RbLaW2O8 (C2/m): calculated and measured properties

Volume. Calculations give 14.73 Å³/atom with HSE06, 14.5 Å³/atom with r2SCAN+rVV10 and 14.71 Å³/atom with r2SCAN. Measurements give 14.68 Å³/atom (diffraction).